DFT results

crystal & symmetry & system & functional & remark & highest Γ-point phonon frequency [cm^-1] & experiment \\
\hline
Co₃Fe₂Ni₆Pt & Pm & - & EAM (force field) & without LO-TO splitting & 311 & - \\
Cd₃Se₂Te & P3m1 & (0001) biaxial strain, ε = +2% & bond-order (force field) & without LO-TO splitting & 213 & - \\
GaIn₃SSe₃ & P3m1 & - & PET-OMAD-S+D3(BJ) (machine-learned potential) & without LO-TO splitting & 285 & - \\
C₄Si₃Sn & P4̄3m & ε_[111] = +1.6%, uniaxial & LDA & without LO-TO splitting & 791 & - \\
GeO₈Si₂Zr & P3m1 & - & PET-OMat-S (machine-learned potential) & without LO-TO splitting & 1183 & - \\
InCoF4 & P-43m & - & CHGNet 0.3.0 (machine-learned potential) & without LO-TO splitting & 365 & - \\
ScN & P63mc & on the lattice of InN & PET-OMAD-S+D3(BJ) (machine-learned potential) & without LO-TO splitting & 517 & ScN (Fm-3m): highest zone-centre phonon 340.7 cm⁻¹ (film, spectroscopic ellipsometry) \\
AsTa & P6̄m2 & (0001) biaxial strain, ε = +3% & PET-MAD-S 1.6 (machine-learned potential) & without LO-TO splitting & 245 & unstrained AsTa (non-centrosymmetric body-centred tetragonal, I41md): highest zone-centre phonon 260.9 cm⁻¹ (single crystal, 300 K, polarized Raman scattering) \\
BSbO4 & I-4 & - & PBEsol & without LO-TO splitting & 912 & - \\
CoO₂Zn & P6̄m2 & - & rigid-ion Morse (force field) & doubtful: it relaxed to a cell whose proportions differ from the given one's by over 8%; without LO-TO splitting & 626 & - \\
galena (PbS) & - & 1.5 GPa & PET-OMAD-S (machine-learned potential) & without LO-TO splitting & 89 & PbS (Fm-3m) at ambient pressure: highest zone-centre phonon 65.04 cm⁻¹ (300 K, zone-centre TO phonon) \\
D019 GaTi₃ & - & (0001) biaxial strain, ε = +1.5% & PBEsol & without LO-TO splitting & 275 & - \\
O₄SiZr & I4₁/amd & -4.5% strain along [110], no Poisson relaxation & r2SCAN & without LO-TO splitting & 1068 & unstrained O4SiZr (zircon, tetragonal, I41/amd): highest zone-centre phonon 1008 cm⁻¹ (Raman spectroscopy) \\
S₂Zr & - & sheet, biaxial strain ε∥ = -2% & GFN1-xTB (tight binding) & without LO-TO splitting & 301 & - \\
IrO2 & - & sheet, +1% biaxial strain in its plane & vdW-DF & without LO-TO splitting & 491 & - \\
α-cristobalite O₂Si & - & ε_[001] = -1%, uniaxial & Vashishta (force field) & without LO-TO splitting & 594 & unstrained O2Si (P41212): highest zone-centre phonon 1196 cm⁻¹ (powder, infrared spectroscopy) \\
AlInMgO₄ & R3m & - & MACE-MPA-0 (machine-learned potential) & without LO-TO splitting & 670 & - \\
GeO₄Zr & P4̄m2 & - & PBE & without LO-TO splitting & 678 & GeO4Zr (I41/a): highest zone-centre phonon 802 cm⁻¹ (powder, Raman spectroscopy) \\
LiMgPtSn & F-43m & - & vdW-DF-cx & without LO-TO splitting & 349 & - \\
TiW & Cmmm & (001) biaxial strain, ε = -1% & PET-OMat-S (machine-learned potential) & without LO-TO splitting & 215 & - \\
N₈Nb₃Ti₄Zr & R3m & - & PET-OMAD-S (machine-learned potential) & without LO-TO splitting & 613 & - \\
1T-PtSe₂ & - & ε_[11̄00] = -1%, uniaxial & PBE+D3(BJ) & without LO-TO splitting & 218 & - \\
tetragonal BaTiO3 & P4mm & -1% biaxial strain in the (100) plane & r2SCAN & without LO-TO splitting & 542 & unstrained BaTiO3 (P4mm): highest zone-centre phonon 519 cm⁻¹ (polycrystal, Raman) \\
TlI & - & sheet, +2% biaxial strain in its plane & SevenNet-0 (machine-learned potential) & without LO-TO splitting & 82 & - \\
PbCaVO4 & I4mm & - & PET-OMat-S (machine-learned potential) & without LO-TO splitting & 561 & - \\
BaCsI₃ & Pm3̄m & - & PBE & without LO-TO splitting & 113 & - \\
Br₃NbO & C2/m & using the PaOBr₃ cell parameters & rVV10 & without LO-TO splitting & 617 & - \\
Z-phase CrNNb & - & (001) biaxial strain, ε = -1% & r2SCAN & without LO-TO splitting & 597 & - \\
zinc-blende GeSn & - & 4.5 GPa & PBEsol & without LO-TO splitting & 250 & - \\
PtS₄Sn & P2/m & - & PBE+D3(BJ) & without LO-TO splitting & 333 & - \\
1T-Se₂Sn & - & -2.25% strain along [11̄00], no Poisson relaxation & LDA & without LO-TO splitting & 250 & - \\
In₃Lu & Pm3̄m & - & SevenNet-0 (machine-learned potential) & without LO-TO splitting & 88 & - \\